Compound, Symmetry, Case, Method, Remark, Result, experimental value
TaMoCuPt, "Pmmm, #47", -, PET-OMAD-S (machine-learned potential), -, Hill shear modulus 87.08 GPa; isotropic Young's modulus in the Voigt–Reuss–Hill (VRH) scheme 231.7 GPa; Voigt-Reuss-Hill Poisson ratio ν_VRH 0.331; isotropic aggregate VP 4.761 km s⁻¹; polycrystalline transverse sound velocity 2.395 km s⁻¹; ΘD (elastic) 326.8 K, -
Be3Hg2ZnSe6, "P3m1, #156", on the lattice of Be3Hg2ZnS6, LC-ωPBE, -, calculated Eg (direct) 5.791 eV, -
Bi2S3, "R-3c, #167", -, SevenNet-0 (machine-learned potential), -, average volume per atom 28 A^3/atom, Bi2S3 (Pnma): volume 25.36 Å³/atom (diffraction)
FrCsAgGaCl6, "F-43m, #216", -, PBEsol, -, ΔEf -1.4 eV/atom, -
YScO4, "Cm, #8", -, SOGGA, -, calculated Eg (direct) 3.503 eV, -
TaCoGe, "P63mc, #186", -, HSE06, -, ΔEf -0.3 eV/atom, -
Y3Si2, "P4/mbm, #127", -, PET-OMat-S (machine-learned potential), -, ΔEf -0.7 eV/atom, -
NbWSSe3, P3m1, at 4 GPa, HSE06+D3(BJ), -, average volume per atom 18 A^3/atom, -
Ba3OSe2, P-3m1, on the lattice of Ba3OS2, DD-RSH-CAM, -, calculated Eg (direct) 3.322 eV, -
Cu2In2S3Te, "C2, #5", -, rev-vdW-DF2, doubtful: it includes the strain energy of another functional's geometry, ΔEf -0.5 eV/atom, -
CdSiS3, "R-3, #148", -, rVV10, without LO-TO splitting, highest phonon wavenumber at q = 0 (without LO–TO splitting) 420 1/cm, -
In3Al2As5, "R3m, #160", +4.5% uniaxial strain along [0001], GW (G0W0 from r2SCAN), -, calculated Eg (direct) 0.632 eV, -
TiPt4Al, "Cmmm, #65", +3% biaxial strain in the (001) plane, PET-MAD-S 1.6 (machine-learned potential), -, average volume per atom 16 A^3/atom, -
TaRuCo, "P63/mmc, #194", -1.5% uniaxial strain along [0001], MACE-MPA-0 (machine-learned potential), without LO-TO splitting, highest phonon wavenumber at q = 0 (without LO–TO splitting) 233 1/cm, -
Ni4MgSb, C2/m, -, r2SCAN+rVV10, -, average volume per atom 13 A^3/atom, -
Hg2Zn3S4Se, "Imm2, #44", -, PET-OMat-S (machine-learned potential), -, Hill shear modulus 24.33 GPa; isotropic Young's modulus in the Voigt–Reuss–Hill (VRH) scheme 64.05 GPa; Voigt-Reuss-Hill Poisson ratio ν_VRH 0.316; isotropic aggregate VP 3.981 km s⁻¹; polycrystalline transverse sound velocity 2.064 km s⁻¹; ΘD (elastic) 240.5 K, -